Fe2Pt2Pd3 (I4/mmm, tetragonal) by MACE-MPA-0 (machine-learned potential) -> volume 14.6 Å³ per atom
YTaO4 (P-4m2) by SevenNet-l3i5 (machine-learned potential) (remark: without LO-TO splitting) -> highest zone-center phonon frequency 653 cm⁻¹ [expt.: YTaO4 (C2/c): highest zone-centre phonon 825 cm⁻¹ (powder, Raman at room temperature)]
RuRhCo6 (Pmm2), +1.8% shear strain between [010] and [001] by PBEsol -> calculated band gap 0.00 eV
MgFeO3 (R-3, rhombohedral), +2% uniaxial strain along [0001] by PBEsol -> volume 9.5 Å³ per atom
RbMnH3 (Pm-3m, cubic) by SevenNet-0 (machine-learned potential) -> formation energy 0.01 eV per atom
NaAgCl2 (P3m1, trigonal) by r2SCAN (remark: doubtful) -> hole mass (harmonic mean over directions) 1.577 m_e
silica (Fd-3m, cubic) by PBE -> bulk modulus 144 GPa [expt.: SiO2 (amorphous): bulk modulus 36.5 GPa (isothermal)]
Ni3Au3Al2 (R3m, rhombohedral), at 20 GPa by SevenNet-0 (machine-learned potential) -> volume 13.0 Å³ per atom
Cs2AuGaCl6 (Fm-3m, cubic) by SevenNet-0 (machine-learned potential) -> volume 28.2 Å³ per atom
germanium monosulfide (R3m, rhombohedral) by LDA -> elastic constant C33 72.71 GPa, elastic constant C44 63.35 GPa, Poisson's ratio (Hill average) 0.212, longitudinal speed of sound in a polycrystal 5.117 km/s, transverse speed of sound in a polycrystal 3.094 km/s, elastic Debye temperature 380.7 K
CdHg3Te4 (P-43m) by Stillinger-Weber (force field) -> shear modulus (Hill average) 15.72 GPa, Young's modulus (Hill average) 41.96 GPa, elastic constant C11 58.21 GPa, elastic constant C12 34.47 GPa, elastic constant C44 18.96 GPa, Poisson's ratio (Hill average) 0.335
HfPtSi (F-43m) by LAK -> lowest optical phonon at the zone centre (negative if imaginary) 179.5 cm⁻¹
Ti3TaCo8 (R3m, rhombohedral) by PBEsol (remark: doubtful) -> largest spin moment on one atom 0.157 μB
Ta2AlNi (Pmm2), at 8 GPa by LDA -> density of states at the Fermi level 0.833 states/eV per atom, mean Fermi velocity 2.588 10⁵ m/s
NbRu (Cmmm, orthorhombic) by PBE -> formation energy -0.07 eV per atom
Sr2HfPbO6 (Fm-3m, cubic), at 3 GPa by optB88-vdW (remark: doubtful) -> mean electron effective mass 0.34 electron masses
anti-Ruddlesden–Popper Ca4As2O (I4/mmm, tetragonal) by PBEsol -> mean electron effective mass 0.26 electron masses
WSbBr (P-6m2) by PBE -> density of states within about 0.2 eV of the Fermi level 0.760 states/eV per atom
Sn3C6Si (R3m) by PET-OMAD-S (machine-learned potential) -> elastic constant C11 114.7 GPa, elastic constant C12 113.8 GPa, elastic constant C13 43.20 GPa, elastic constant C33 207.7 GPa, elastic constant C44 -100.3 GPa
OsSbSe (P21/c, monoclinic), +1.6% biaxial strain in the (001) plane by PW91 (remark: doubtful) -> mean electron effective mass 0.61 electron masses
Cu2CdSnO4 (C2/m, monoclinic), +1.5% biaxial strain in the (001) plane, other dimensions held by HSEsol -> calculated smallest direct gap 1.560 eV
Ba2CaTi3O9 (P-3m1, trigonal) by r2SCAN -> formation energy -3.39 eV per atom
Sr2RuSnO6 (P4/mmm, tetragonal) by PBEsol -> density of states within about 0.2 eV of the Fermi level 0.350 states/eV per atom, spin polarisation near the Fermi level -4.35 %, largest spin moment on one atom 1.172 μB
H4SnN2F2 (C2/m), +2.25% shear strain between [001] and [010] by GW (G₀W₀@PBE) -> calculated smallest direct gap 5.629 eV